First-principles data

crystal & space group & system & functional & remark & result & experimental value \\
\hline
Ge1 N8 Si2 Sn3 & #44 & neutral Vac_N center (next to 1 Ge, 1 Si and 2 Sn), 28-atom supercell, elemental reference states & PET-OMat-S (machine-learned potential) & - & formation energy 1.23 eV & - \\
Ga1 Li1 S1 Se1 & #156 & neutral Gaᵢ center, 36-atom supercell, elemental reference states & PBE+D3 & doubtful: it includes the strain energy of another functional's geometry & formation energy 1.05 eV & - \\
K4Na2MnCl8 & I4/mmm & - & hybrid DFT (HSE06) & - & calculated band gap 4.83 eV & - \\
Re1 Si1 Ti1 & #189 & neutral Vac_Si center (6-fold site), 27-atom host supercell & AM05 & - & density of states within about 0.4 eV of the Fermi level 0.582 states/eV per atom & - \\
BN & P-6m2 & - & SCAN & doubtful: it includes the strain energy of another functional's geometry & formation energy -1.45 eV per atom & BN (phase not stated): formation enthalpy -254.4 kJ/mol (298 K) \\
Ge1 Si7 W4 & #38 & neutral Hᵢ center, 36-atom host supercell & DFT-PBEsol & - & density of states within about 0.4 eV of the Fermi level 0.160 states/eV per atom & - \\
Cd3 Te4 Zn1(010) slab & #8 & film thickness 6.8 Å & DFT-PBEsol & - & surface energy 0.26 J/m² & - \\
As4 In5 N1 & #160 & - & DFT-PBE & - & lattice constant a 4.224 Å; lattice constant c 51.94 Å; density 5.511 g/cm³; mean distance to the nearest neighbour 2.526 Å; shortest distance between two atoms 2.180 Å & - \\
3C-silicon carbide & #216 & Sn_Si center, 1 out of 16 & DFT-PBE & - & lattice constant a 4.430 Å; mean distance from the doped site to its 4 nearest neighbours 2.114 Å; change in volume per atom 2.867 % & - \\
lithium tetrachlorogallate & #12 & atomically thin sheet, 2 monolayers & r²SCAN+rVV10 & - & ionization potential 8.12 eV & - \\
body-centered cubic vanadium & - & - & DFT (r2SCAN) & - & density of states within about 0.4 eV of the Fermi level 1.555 states/eV per atom; Drude plasma energy (mean over directions) 8.179 eV; resistivity times mean free path, ρλ (mean over directions) 3.549 10⁻¹⁶ Ω m² & plasma energy 5.16 eV (Drude fit by eye to infrared optical constants) \\
Hf4ZrCN4 & Imm2 & - & DFT (r2SCAN) & - & calculated band gap 0.00 eV & - \\
Ti3VO8 & Pm & neutral Ti vacancy (site 1 of 3), 24-atom cell & DFT-PBE & - & net spin moment of the cell 1.999 μB & - \\
rubidium graphite(101̄0) slab & #191 & film thickness 12.8 Å & MACE-MPA-0 (machine-learned potential) & - & surface energy 2.36 J/m² & - \\
Ta3Ge5Si & C2 & (001) surface, 13.5 Å film & DFT-PBE & - & work function 4.46 eV & - \\
Ge1 Sb2 Se4 & - & neutral Vac_Se center (site 4 of 4) in a sheet, 28-atom supercell, elemental reference states & rev-vdW-DF2 & doubtful & formation energy 1.35 eV & - \\
Al4 As3 Sb1 & #215 & neutral Vac_Sb center, 32-atom host supercell & DFT (r2SCAN) & - & largest spin moment on one atom 0.053 μB & - \\
Pb2 S1 Se1(110) slab & #123 & film thickness 12.2 Å & DFT-PBE & - & mean distance to the nearest neighbour 2.795 Å; distance between the film's outermost nuclei 9.155 Å; shortest distance between two atoms 2.715 Å & - \\
B3 N1 P2(100) slab & #44 & film thickness 9.0 Å & LAK & - & electron affinity 4.37 eV & - \\
Al3 Co1 Ni2 & #164 & Sn_Al center (next to 2 Co and 6 Ni), 1 out of 18 & DFT-PBEsol & - & lattice constant a 4.051 Å; lattice constant c 4.977 Å; mean distance from the doped site to its 8 nearest neighbours 2.553 Å; change in volume per atom 1.754 % & - \\
Ge1 O4 Si1 & #14 & - & DFT-PBE & - & bulk modulus 234 GPa & - \\
brookite (titanium dioxide) & - & (010) surface, film thickness 13.8 Å & DFT (r2SCAN) & doubtful: it includes the strain energy of another functional's geometry & surface energy 1.21 J/m² & TiO2 (brookite, Pbca): mean surface energy 1 J/m² (calorimetry) \\
SiO2 & C2 & Ga substituting for Si (site 2 of 3), 1 in 8 & DFT-PBEsol & - & lattice constant a 7.720 Å; lattice constant b 12.25 Å; lattice constant c 4.989 Å; mean distance from the doped site to its 4 nearest neighbours 1.815 Å; change in volume per atom 2.989 % & - \\
bismuth(III) selenide(010) slab & #62 & film thickness 4.1 Å & DFT (LDA) & - & calculated smallest direct gap 1.054 eV & bulk Bi2Se3 (quintuple-layer structure, R-3m): band gap 0.3 eV (ARPES) \\
K1 P1 Pb1 & #74 & - & DFT-PBEsol & doubtful & density of states within about 0.4 eV of the Fermi level 0.264 states/eV per atom & - \\
Hf2 Mo1 O10 W1 & #6 & - & PBE+U & doubtful & hole mass (harmonic mean over directions) 2.654 m_e & - \\
Cd1 O6 Sn5 & #6 & atomically thin sheet, 2 monolayers & PBE+D3(BJ) & - & cleavage energy 0.63 J/m² & - \\
Au3 In1(100) slab & #59 & film thickness 9.4 Å & DFT-PBE & - & work function 4.80 eV & - \\
Ge1 Si1 Sn2(112̄0) slab & #160 & H-terminated 6.4 Å slab & r²SCAN+D3(BJ) & doubtful: it includes the strain energy of another functional's geometry & surface energy relative to the bulk and H2 molecules 0.461 J/m² & - \\
m-hafnia(001) slab & - & film thickness 7.9 Å & RPBE & - & electron affinity 2.51 eV & HfO2 (phase not stated): electron affinity 2.7 eV \\
Ge5Si & I-4m2 & (100) surface, 4.0 Å film, hydrogen-capped & DFT (LDA) & doubtful: it includes the strain energy of another functional's geometry & surface energy relative to the bulk and H2 molecules 0.142 J/m² & - \\
BiYO3 & P3m1 & (11-20) surface, 5.6 Å film & HSE06@PBE & - & calculated band gap 3.49 eV & BiYO3 (defective fluorite-type cubic, Fm-3m): smallest direct gap 3.6 eV (film, spectroscopic ellipsometry and optical transmission) \\